Q: What does r2SCAN+rVV10 give for monoclinic Hf1 In31 S16 Sn16 (space group P2) (remark: the magnetic order is undecided)?
A: The net magnetization is 0.00 μB per atom.

Task: estimate the DFT (r2SCAN) result for an orthorhombic N2 Nb1 Y1(102) slab (space group Pnma).
Answer: surface energy γ 1.92 J/m²

Task: estimate the DFT (r2SCAN) result for tetragonal Fe4 Hf1 P2 (space group P42/mnm).
Answer: ρ_calc 8.70 g cm⁻³, energy above the convex hull of competing phases 7 meV/atom, cohesive energy per atom 5.11 eV per atom and DOS at EF 0.56 per eV per atom

Task: estimate the r2SCAN+rVV10 result for a hexagonal Ni2 Sn1(10-12) slab (space group P63/mmc) (ISPIN = 1).
Answer: surface energy γ 1.51 J/m²

Q: What does DFT (r2SCAN) give for a hexagonal OsB(10-10) slab?
A: The surface energy γ is 3.15 J/m².

Q: What does r2SCAN+rVV10 give for tetragonal Al5 Co1 Gd1 (space group P4/mmm)?
A: The ρ_calc is 4.88 g cm⁻³, the energy above the convex hull of competing phases is 23 meV/atom, the cohesive energy per atom is 4.44 eV per atom and the DOS at EF is 0.26 per eV per atom.

Q: What does DFT (r2SCAN) give for hexagonal Ru2 Zr1 (space group P63/mmc) (ISPIN = 1)?
A: The cell volume per atom is 16.4 Å³ per atom.
Experimentally, Ru2 Zr1 (P63/mmc) has a volume of 16.23 Å³/atom (diffraction).

Task: estimate the r2SCAN+rVV10 result for tetragonal Ca1 La2 Se4 (space group I-42d).
Answer: ρ_calc 5.75 g cm⁻³, energy above the convex hull of competing phases 6 meV/atom and cohesive energy per atom 5.41 eV per atom